Computed values

1T-HfS2 (P-3m1)
functional: HSE06+D3
hole mass (harmonic mean over directions): 0.795 m_e

BSe, free-standing 2D crystal, two layers, parallel, Se over Se
functional: DFT-LDA
ionization energy: 5.76 eV

Fe3CuSb4Te4 (Pm)
functional: HSE
remark: not the ground state
calculated band gap: 0.00 eV

Al2AgS3Br (Cm)
functional: HSE
formation energy: -1.03 eV/atom

Co2AsTe2, free-standing 2D crystal, two layers, parallel, Te over Co
functional: rVV10
work function: 4.76 eV

Ti2I5Br (Amm2)
functional: TM
remark: doubtful: so small a gap may close between the k-points
calculated band gap: 0.02 eV

HgCuZn6Mn2Zr2 (R3m), 2 + 2 superlattice
functional: r²SCAN
formation energy: -0.14 eV/atom

Sc3LaAs4 (Cmmm)
functional: HSE
remark: doubtful: it includes the strain energy of another functional's geometry
formation energy: -1.60 eV/atom

RbKO2 (C2/m), 2 + 2 superlattice
functional: PBE0
onset of strong absorption (10 per μm): 5.383 eV
reflectance at 589 nm: 4.933 %
refractive index at 589 nm: 1.571
extinction coefficient at 589 nm: 0.000
refractive index at 193 nm: 1.546
extinction coefficient at 193 nm: 0.077

LaYOs4 (Pmma), 2 + 2 superlattice
functional: LDA+SOC
density of states within about 0.4 eV of the Fermi level: 1.006 states/eV per atom

Sc4AuCu2Cd (R-3m)
functional: optPBE-vdW
formation energy: -0.42 eV/atom

ZnAuLa2Ge2 (P-6m2)
functional: PET-MAD-S 1.6 (machine-learned potential)
volume: 23.6 Å³/atom

AgRbC2 (P42/mmc)
functional: r²SCAN
remark: doubtful
hole mass (harmonic mean over directions): 2.519 m_e

cubic perovskite AlLaO3
functional: HSE
calculated band gap: 4.84 eV
measured: AlLaO3 (R-3c): band gap 5.6 eV (single crystal, optical measurement)

GeP, free-standing 2D crystal, two layers, turned 180°, P over Ge
functional: DFT-LDA
remark: doubtful
electron affinity: 5.02 eV

Cr2V2NbTa (P-4m2), 2 + 2 superlattice
functional: GGA-PBEsol
calculated band gap: 0.00 eV